Computed values

We ran GGA-PBEsol on tetragonal TiMnPt$_2$ in No. 123 and found that its elastic constant C12 is 152.9 GPa, its elastic constant C13 is 154.6 GPa, its elastic constant C33 is 356.9 GPa, its elastic constant C44 is 138.6 GPa, its largest spin moment on one atom is 2.948 μB and its orbital moment of the most magnetic element is 0.041 μB.

In the lab, Ni (Fm-3m) shows a C12 of 154.9 GPa (single crystal, 300 K), a C44 of 125 GPa (cubic, single crystal, 298 K), an ordered moment of 0.62 μB (for Ni, neutron scattering), a Poisson's ratio of 0.31 (fcc), a longitudinal speed of sound of 5814 m/s (293 K, unmagnetised, hard) and a transverse speed of sound of 3080 m/s (fcc). We ran GGA-PBEsol on Ni in Fm-3m and found that its elastic constant C12 is 183.1 GPa, its elastic constant C44 is 148.9 GPa, its largest spin moment on one atom is 0.653 μB, its Poisson's ratio (Hill average) is 0.296, its longitudinal speed of sound in a polycrystal is 6.282 km/s and its transverse speed of sound in a polycrystal is 3.384 km/s.

We ran r²SCAN on cubic TiCo$_3$ in No. 221 (in the ZrCo$_3$ lattice) (remark: doubtful) and found that its elastic constant C12 is 85.91 GPa, its elastic constant C44 is 100.7 GPa, its largest spin moment on one atom is 1.414 μB, its Poisson's ratio (Hill average) is 0.285, its longitudinal speed of sound in a polycrystal is 4.696 km/s and its transverse speed of sound in a polycrystal is 2.574 km/s.

When tetragonal LuFeNSe in No. 123 is calculated with GGA-PBEsol (remark: not the ground state), the elastic constant C12 is 125.3 GPa, the elastic constant C13 is 34.30 GPa, the elastic constant C33 is 169.9 GPa, the elastic constant C44 is 28.78 GPa, the largest spin moment on one atom is 2.752 μB and the Poisson's ratio (Hill average) is 0.281.

We ran r²SCAN on Ru2FeAl in Fm-3m (remark: not the ground state) and found that its elastic constant C12 is 169.1 GPa, its elastic constant C44 is 162.5 GPa, its largest spin moment on one atom is 3.041 μB, its orbital moment of the most magnetic element is 0.064 μB, its Poisson's ratio (Hill average) is 0.263 and its longitudinal speed of sound in a polycrystal is 6.719 km/s.

We ran GGA-PBEsol on tetragonal MnFePd$_2$ in No. 139 (remark: not the ground state; doubtful: it relaxed to a cell whose proportions differ from the given one's by over 8%) and found that its elastic constant C12 is 122.9 GPa, its elastic constant C13 is 148.1 GPa, its elastic constant C33 is 246.7 GPa, its elastic constant C44 is 97.36 GPa, its largest spin moment on one atom is 3.663 μB and its Poisson's ratio (Hill average) is 0.323.

When cubic FeCo$_2$Ga in No. 225 is calculated with BEEF-vdW, the elastic constant C12 is 151.5 GPa, the elastic constant C44 is 130.2 GPa, the largest spin moment on one atom is 2.778 μB, the Poisson's ratio (Hill average) is 0.296, the longitudinal speed of sound in a polycrystal is 5.895 km/s and the transverse speed of sound in a polycrystal is 3.175 km/s.

We ran r²SCAN on cubic Co$_2$InGe in No. 225 and found that its elastic constant C12 is 111.5 GPa, its elastic constant C44 is 0.85 GPa and its largest spin moment on one atom is 0.936 μB.

We ran r²SCAN on tetragonal CrFe$_2$Rh in No. 139 (remark: doubtful) and found that its elastic constant C12 is 148.9 GPa, its elastic constant C13 is 127.7 GPa, its elastic constant C33 is 237.7 GPa, its elastic constant C44 is 107.4 GPa, its largest spin moment on one atom is 3.255 μB and its Poisson's ratio (Hill average) is 0.301.

We ran GGA-PBEsol on cubic MnTaMoIr in No. 216 and found that its elastic constant C12 is 188.7 GPa, its elastic constant C44 is 126.0 GPa, its largest spin moment on one atom is 2.956 μB, its Poisson's ratio (Hill average) is 0.307, its longitudinal speed of sound in a polycrystal is 5.173 km/s and its transverse speed of sound in a polycrystal is 2.728 km/s.

When cubic KFeO$_3$ in No. 221 (in the KOsO$_3$ lattice) is calculated with GGA-PBEsol (remark: doubtful), the elastic constant C12 is 54.05 GPa.

As measured, PuAs (Fm-3m) has an ordered moment of 0.75 μB (for Pu, at a low temperature, by neutron diffraction, on a single crystal). When PuAs in Fm-3m is calculated with GGA-PBEsol, the elastic constant C12 is 10.38 GPa, the elastic constant C44 is 27.04 GPa, the largest spin moment on one atom is 4.907 μB, the Poisson's ratio (Hill average) is 0.255, the longitudinal speed of sound in a polycrystal is 3.695 km/s and the transverse speed of sound in a polycrystal is 2.118 km/s.